MgCr<sub>7</sub>Rh<sub>2</sub> intermetallic (P4/mmm, no. 123) by r²SCAN => max. atomic moment 2.61 μ_B, saturation magnetisation μ_0M_s 0.00 T, magnitude of the spin polarization at the Fermi level 0.0 %
Mn<sub>2</sub>Pd intermetallic (I4/mmm, no. 139) by GGA-PBE => max. atomic moment 3.35 μ_B, saturation magnetisation μ_0M_s 0.00 T, magnitude of the spin polarization at the Fermi level 0.0 %, energy of the lowest non-ferromagnetic order relative to the ferromagnetic state -308 meV per magnetic atom
KCrTe<sub>2</sub> (potassium chromium telluride) (Fd-3m, no. 227) by r²SCAN => max. atomic moment 3.40 μ_B, saturation magnetisation μ_0M_s 0.30 T
Ca<sub>5</sub>LaAu<sub>2</sub> intermetallic (Pmc2<sub>1</sub>, no. 26) by r²SCAN => max. atomic moment 0.18 μ_B, saturation magnetisation μ_0M_s 0.05 T, magnitude of the spin polarization at the Fermi level 6 %, energy of the lowest non-ferromagnetic order relative to the ferromagnetic state 15 meV per magnetic atom
Li<sub>3</sub>Fe<sub>3</sub>GeAs<sub>2</sub> (P-62m, no. 189) by r²SCAN => max. atomic moment 2.72 μ_B, saturation magnetisation μ_0M_s 0.00 T, magnitude of the spin polarization at the Fermi level 0.0 %, energy of the lowest non-ferromagnetic order relative to the ferromagnetic state -156.8 meV per magnetic atom
Gd<sub>6</sub>SnSb (gadolinium tin antimonide) (Fm-3m, no. 225) by r²SCAN => max. atomic moment 7.70 μ_B, saturation magnetisation μ_0M_s 2.43 T, magnitude of the spin polarization at the Fermi level 68 %, energy of the lowest non-ferromagnetic order relative to the ferromagnetic state 59 meV per magnetic atom
TiIr3Te6 (P-31c) by r²SCAN => max. atomic moment 0.92 μ_B, saturation magnetisation μ_0M_s 0.06 T, magnitude of the spin polarization at the Fermi level 82 %, energy of the lowest non-ferromagnetic order relative to the ferromagnetic state 9 meV per magnetic atom
SrNiSi<sub>2</sub>O<sub>6</sub> (I4, no. 79) by r2SCAN+U => max. atomic moment 1.70 μ_B, saturation magnetisation μ_0M_s 0.00 T, energy of the lowest non-ferromagnetic order relative to the ferromagnetic state -1 meV per magnetic atom
EuSiH<sub>2</sub> (Pnma, no. 62) by r²SCAN => max. atomic moment 6.56 μ_B, saturation magnetisation μ_0M_s 0.00 T, magnitude of the spin polarization at the Fermi level 0.0 %, energy of the lowest non-ferromagnetic order relative to the ferromagnetic state -7 meV per magnetic atom
MoO2-type TcO<sub>2</sub> by r2SCAN+rVV10 => max. atomic moment 1.14 μ_B, saturation magnetisation μ_0M_s 0.00 T, energy of the lowest non-ferromagnetic order relative to the ferromagnetic state -110.8 meV per magnetic atom
FePd<sub>2</sub>O<sub>6</sub> (iron palladium oxide) (P2, no. 3) by r2SCAN+U (remark: the magnetic order is undecided) => max. atomic moment 3.94 μ_B, saturation magnetisation μ_0M_s 0.11 T, magnitude of the spin polarization at the Fermi level 28 %, energy of the lowest non-ferromagnetic order relative to the ferromagnetic state -4 meV per magnetic atom
NiTiO3 (P1) by r2SCAN+U => max. atomic moment 1.67 μ_B, saturation magnetisation μ_0M_s 0.00 T, energy of the lowest non-ferromagnetic order relative to the ferromagnetic state -12 meV per magnetic atom [observed: NiTiO3 (R-3): ordered moment = 2.25 μB (powder, for Ni, neutron diffraction), saturation moment per atom = 0.446 μB (in a saturating field, 1.5 K, pulsed-field magnetisation)]
NiCoF<sub>6</sub> (nickel cobalt fluoride) (P2<sub>1</sub>/c, no. 14) by r2SCAN+U => max. atomic moment 1.70 μ_B, saturation magnetisation μ_0M_s 0.39 T, energy of the lowest non-ferromagnetic order relative to the ferromagnetic state 14 meV per magnetic atom
CuMnVO<sub>4</sub> (copper manganese vanadium oxide) (Cmcm, no. 63) by r2SCAN+rVV10 => max. atomic moment 4.06 μ_B, saturation magnetisation μ_0M_s 0.00 T, energy of the lowest non-ferromagnetic order relative to the ferromagnetic state -17 meV per magnetic atom
Tl<sub>2</sub>AgMoF<sub>6</sub> (thallium silver molybdenum fluoride) (Fm-3m, no. 225) by r2SCAN+U (remark: the magnetic order is undecided) => max. atomic moment 1.74 μ_B, saturation magnetisation μ_0M_s 0.20 T, energy of the lowest non-ferromagnetic order relative to the ferromagnetic state 0.0 meV per magnetic atom
Ni<sub>3</sub>MnCl<sub>8</sub> (nickel manganese chloride) (R-3m, no. 166) by r2SCAN+U (remark: the magnetic order is undecided) => max. atomic moment 4.47 μ_B, saturation magnetisation μ_0M_s 0.00 T, energy of the lowest non-ferromagnetic order relative to the ferromagnetic state 0.0 meV per magnetic atom
Rb<sub>2</sub>MnVCl<sub>6</sub> (rubidium manganese vanadium chloride) (Fm-3m, no. 225) by GGA-PBE => max. atomic moment 4.31 μ_B, saturation magnetisation μ_0M_s 0.09 T, energy of the lowest non-ferromagnetic order relative to the ferromagnetic state -17 meV per magnetic atom
NiAuF<sub>4</sub> (nickel gold fluoride) (P-1, no. 2) by r2SCAN+U => max. atomic moment 1.70 μ_B, saturation magnetisation μ_0M_s 0.15 T, energy of the lowest non-ferromagnetic order relative to the ferromagnetic state 1 meV per magnetic atom
Zr<sub>2</sub>Ti<sub>2</sub>MoCu intermetallic (P4/nmm, no. 129) by r²SCAN (remark: the magnetic order is undecided) => max. atomic moment 0.26 μ_B, saturation magnetisation μ_0M_s 0.05 T, magnitude of the spin polarization at the Fermi level 7 %, energy of the lowest non-ferromagnetic order relative to the ferromagnetic state 1 meV per magnetic atom
Cd<sub>2</sub>MnO<sub>4</sub> (cadmium manganese oxide) (I4<sub>1</sub>/amd, no. 141) by r2SCAN+U => max. atomic moment 2.64 μ_B, saturation magnetisation μ_0M_s 0.39 T, magnitude of the spin polarization at the Fermi level 100 %, energy of the lowest non-ferromagnetic order relative to the ferromagnetic state 26 meV per magnetic atom
Rb<sub>2</sub>CuMnBr<sub>6</sub> (rubidium copper manganese bromide) (Pbam, no. 55) by r2SCAN+rVV10 => max. atomic moment 4.32 μ_B, saturation magnetisation μ_0M_s 0.17 T, magnitude of the spin polarization at the Fermi level 63 %, energy of the lowest non-ferromagnetic order relative to the ferromagnetic state 5.3 meV per magnetic atom
Li<sub>13</sub>Cr<sub>5</sub>O<sub>18</sub> (lithium chromium oxide) (C2/c, no. 15) by r2SCAN+U+rVV10 (remark: the magnetic order is undecided) => max. atomic moment 1.63 μ_B, saturation magnetisation μ_0M_s 0.28 T
Fe3Cr8S16 (I-42d) by r²SCAN (remark: the magnetic order is undecided) => max. atomic moment 3.49 μ_B, saturation magnetisation μ_0M_s 0.24 T, energy of the lowest non-ferromagnetic order relative to the ferromagnetic state -113 meV per magnetic atom
UPt<sub>2</sub>Al<sub>2</sub> intermetallic (Cmme, no. 67) by r²SCAN => max. atomic moment 2.51 μ_B, saturation magnetisation μ_0M_s 0.00 T, magnitude of the spin polarization at the Fermi level 0.0 %, energy of the lowest non-ferromagnetic order relative to the ferromagnetic state -57 meV per magnetic atom
CuOsO<sub>3</sub> (copper osmium oxide) (R-3, no. 148) by r²SCAN => max. atomic moment 1.06 μ_B, saturation magnetisation μ_0M_s 0.00 T, energy of the lowest non-ferromagnetic order relative to the ferromagnetic state -65.6 meV per magnetic atom
TlVMoBr<sub>6</sub> (thallium vanadium molybdenum bromide) (Cm, no. 8) by r2SCAN+U+rVV10 => max. atomic moment 2.51 μ_B, saturation magnetisation μ_0M_s 0.00 T, energy of the lowest non-ferromagnetic order relative to the ferromagnetic state -99 meV per magnetic atom
Li<sub>5</sub>Cr<sub>8</sub>Mo<sub>3</sub>O<sub>19</sub> (lithium chromium molybdenum oxide) (P1, no. 1) by r2SCAN+U => max. atomic moment 2.41 μ_B, saturation magnetisation μ_0M_s 0.00 T, energy of the lowest non-ferromagnetic order relative to the ferromagnetic state -131 meV per magnetic atom
Mn<sub>3</sub>O<sub>5</sub> (manganese oxide) (P-1, no. 2) by r²SCAN => max. atomic moment 3.85 μ_B, saturation magnetisation μ_0M_s 0.14 T, energy of the lowest non-ferromagnetic order relative to the ferromagnetic state -56 meV per magnetic atom
orthorhombic ferrous molybdate (FeMoO4) (Cmcm, No. 63) by r2SCAN+U => max. atomic moment 3.42 μ_B, saturation magnetisation μ_0M_s 0.00 T, energy of the lowest non-ferromagnetic order relative to the ferromagnetic state -7 meV per magnetic atom
Cr<sub>3</sub>B<sub>2</sub>O<sub>8</sub> (R-3m, no. 166) by GGA-PBE => max. atomic moment 1.89 μ_B, saturation magnetisation μ_0M_s 0.00 T, magnitude of the spin polarization at the Fermi level 0.0 %, energy of the lowest non-ferromagnetic order relative to the ferromagnetic state -256 meV per magnetic atom
Li<sub>2</sub>V<sub>5</sub>O<sub>12</sub> (lithium vanadium oxide) (P1, no. 1) by r2SCAN+U => max. atomic moment 0.77 μ_B, saturation magnetisation μ_0M_s 0.00 T, energy of the lowest non-ferromagnetic order relative to the ferromagnetic state -1 meV per magnetic atom
Mn4BiSb3 (Pmm2) by r²SCAN => max. atomic moment 3.95 μ_B, saturation magnetisation μ_0M_s 0.99 T, magnitude of the spin polarization at the Fermi level 5 %, energy of the lowest non-ferromagnetic order relative to the ferromagnetic state 82 meV per magnetic atom